Task: estimate the DFT (PBEsol) result for Ag2BC2 [I4/mmm, tetragonal].
Answer: theoretical energy gap 0.00 eV

Q: What does DFT (r2SCAN) give for VWHfC2 [R3m, rhombohedral]?
A: The lowest zone-center optical phonon frequency (negative if imaginary) is 100.3 cm^-1.

Q: What does DFT (PBE) give for wurtzite magnesium selenide [P63mc, hexagonal]?
A: The electron effective mass is 0.20 m0.

Q: What does DFT (PBEsol) give for AuAg3Mg4Sb4 [P-43m, cubic]?
A: The bulk modulus K is 70 GPa.

Task: estimate the RPBE result for Ti2CGe MAX phase.
Answer: volume 13.8 Å3/atom

Q: What does AM05 give for sodium indate (NaInO2) [R-3m, rhombohedral] (ε_biax = +2.4% in the (0001) plane)?
A: The strain energy E_s is 11.02 meV per atom and the mean in-plane stress (negative in compression) is 5.865 GPa.

Task: estimate the SevenNet-l3i5 (machine-learned potential) result for ruthenium dioxide (RuO2) [P42/mnm, tetragonal] (-1% uniaxial deformation along [001]).
Answer: strain energy E_s 0.783 meV per atom and uniaxial stress (+ tensile, − compressive) -2.275 GPa

Q: What does PBE+D3(BJ) give for 2H-SnS2 [P-3m1] (-2% biaxial strain in the (0001) plane)?
A: The cell parameter a is 3.594 Å, the cell length c is 5.886 Å, the crystal density is 4.609 g/cm3, the mean nearest-neighbor separation is 2.563 Å, the minimum first-shell distance around S is 2.563 Å and the longest S bond length in the first coordination shell is 2.563 Å.
In experiments on unstrained SnS2 (berndtite, P-3m1), the density is 4.5 g/cm³ (synthetic). In experiments on unstrained SnS2 (trigonal layered, P-3m1), a = 3.646, c = 5.893 Å (single crystal, single-crystal XRD).

Q: What does DFT (PBE) give for AlCu [P-6m2, hexagonal]?
A: The near-Fermi-level density of states (DOS, window half-width ≈ 0.2 eV) is 0.257 states/eV per atom, the ⟨v_F⟩ is 8.527 10⁵ m/s, the directionally averaged bare plasma frequency is 6.375 eV, the unscreened plasma energy in the basal plane is 6.365 eV, the unscreened plasma frequency along c is 6.396 eV and the direction-averaged ρλ is 12.46 10⁻¹⁶ Ω m².

Q: What does DFT (PBEsol) give for Al3P2Sb [I-4m2, tetragonal]?
A: The lowest zone-center optical phonon frequency (negative if imaginary) is 77.34 cm^-1.

Task: estimate the DFT (r2SCAN) result for ZrTa2C3 [I4/mmm].
Answer: enthalpy of formation -0.85 eV per atom

Task: estimate the DFT (r2SCAN) result for alpha-zirconium.
Answer: phonon-induced electrical resistivity parallel to the basal plane at 300 K 44.02 micro-ohm cm, phonon resistivity ρ_ph parallel to c at T = 300 K 37.49 micro-ohm cm, λ 0.524 and electronic MFP λ_e (T = 300 K) 3.966 nm
When Zr (P63/mmc) is measured, the resistivity is 40 μΩ cm (hexagonal, 273 K) and the electron–phonon coupling constant is 0.41 (empirical value).

Task: estimate the PBEsol+D3(BJ) result for AlLiSi [F-43m, cubic] ((110)-plane biaxial strain: +2%, cell clamped out of plane).
Answer: strain energy E_s 7.049 meV per atom and mean in-plane stress (negative in compression) 3.288 GPa

Task: estimate the DFT (PBE) result for rock-salt MgS [Fm-3m].
Answer: volume 17.9 Å3/atom
As measured, it has a volume of 17.61 Å³/atom (diffraction).

Task: estimate the DFT (r2SCAN) result for zinc oxide (ZnO) (ε_biax = +2.25% in the (0001) plane).
Answer: theoretical direct band gap 1.257 eV
In the lab, unstrained ZnO (P63mc) shows a band gap of 3.44 eV (0 K).

Task: estimate the DFT (PBEsol) result for Heusler HfCu2Al [Fm-3m].
Answer: elastic stiffness c44 75.61 GPa, Poisson's ratio (Voigt–Reuss–Hill average) 0.333, longitudinal acoustic velocity (polycrystalline average) 4.797 km/s, polycrystalline shear wave velocity 2.399 km/s and Debye temperature (elastic) 329.1 K

Task: estimate the DFT (r2SCAN) result for calcium metagermanate (CaGeO3) [R-3c, rhombohedral].
Answer: volume 14.4 Å3/atom
In experiments on CaGeO3 (Pnma), the volume is 10.32 Å³/atom (diffraction).

Task: estimate the PBEsol0 result for lithium fluoride (LiF) (ε_biax = -2% in the (111) plane).
Answer: theoretical direct band gap 12.36 eV
Experiment gives unstrained LiF (Fm-3m) a band gap of 13.6 eV (direct).

Task: estimate the DFT (PBEsol) result for NbSiAs [P4/nmm, tetragonal] (under an applied pressure of 6 GPa).
Answer: resistivity ρ at 300 K 31.1 micro-ohm cm
Measurements on NbSiAs (P4/nmm) at ambient pressure find a resistivity of 410 μΩ cm (300 K).

Task: estimate the DFT (PBEsol) result for cubic mercuric fluoride.
Answer: crystal density 9.281 g/cm3, mean nearest-neighbor separation 2.402 Å, cell parameter a 5.548 Å and avg. NN distance at the Hg site (8 neighbors) 2.402 Å
Measurements on it find a = 5.54 Å (fluorite type).

Task: estimate the DFT (PBEsol) result for Ca3NSb [Pm-3m] (-1% biaxial strain in the (111) plane).
Answer: strain energy E_s 2.227 meV per atom and mean in-plane stress (negative in compression) -1.540 GPa

Q: What does DFT (r2SCAN) give for AlScAs2 [P-4m2, tetragonal]?
A: The enthalpy of formation is -0.81 eV per atom.

Q: What does mBJ give for zinc germanium nitride (ZnGeN2) [R-3m, rhombohedral]?
A: The electron effective mass is 0.37 m0.

Q: What does DFT (r2SCAN) give for γ-CuTi-type AgZr?
A: The enthalpy of formation is -0.13 eV per atom.